Calculated properties

We ran PET-OMAD-S (machine-learned potential) on BGaIn2P2Sb2 [Pmm2, no. 25] and found that its cell volume per atom is 23.6 Å³/atom.
When Mo2W [P4/mmm, no. 123] is calculated with PET-OMat-S (machine-learned potential), the cell volume per atom is 15.9 Å³/atom.
We ran spline MEAM (force field) on beta-tungsten (under biaxial strain of +0.75% in the (001) plane) and found that its cell volume per atom is 16.1 Å³/atom. Experiment gives unstrained W (Pm-3n) a volume of 16.42 Å³/atom (diffraction).
We ran r2SCAN meta-GGA on Ca3GaO [Pm-3m, no. 221] (under biaxial strain of -0.8% in the (001) plane) (remark: doubtful: the k-mesh, or the interpolation on it, may be too coarse) and found that its cell volume per atom is 21.6 Å³/atom.
We ran vdW-DF3-opt2 on GeIn2S2Te2 [R3m, no. 160] and found that its cell volume per atom is 25.6 Å³/atom.
We ran DFT (PBEsol) on ZnSiN2 (zinc silicon nitride) [P3m1, no. 156] (at p = 12 GPa) and found that its cell volume per atom is 9.8 Å³/atom.
We ran rVV10 on S7Sn3TeV [P3m1, no. 156] and found that its cell volume per atom is 23.5 Å³/atom.
We ran r2SCAN+D3(BJ)-ATM on Ag4Ga2SiSnSr2 [C2, no. 5] and found that its cell volume per atom is 22.1 Å³/atom.
We ran PET-MAD-S 1.6 (machine-learned potential) on 10H-SiC [P3m1] (at 4 GPa) and found that its cell volume per atom is 10.2 Å³/atom. When SiC (P3m1) at ambient pressure is measured, the volume is 10.34 Å³/atom (diffraction).
We ran HSE03 on Ta4W [R-3m, no. 166] and found that its cell volume per atom is 17.6 Å³/atom.
When CdSe2Te2Zn3 [Cm, no. 8] is calculated with DFT-LDA, the cell volume per atom is 26.4 Å³/atom.
When Ga4Ge4S3Te [Pm, no. 6] is calculated with r2SCAN+rVV10, the cell volume per atom is 23.8 Å³/atom.
We ran HSE06 hybrid DFT on Al4As2NP [Amm2, no. 38] and found that its cell volume per atom is 18.6 Å³/atom.
When Hf2Ni2Sn [Cmmm] is calculated with DFT (PBEsol), the cell volume per atom is 16.9 Å³/atom.
We ran PET-OMat-S (machine-learned potential) on Al2Ga3P3Sb2 [Imm2, no. 44] (under biaxial strain of -3% in the (001) plane) and found that its cell volume per atom is 23.3 Å³/atom.
We ran PBE0-1/3 on Ba2O6RhTa [Fm-3m, no. 225] and found that its cell volume per atom is 13.1 Å³/atom.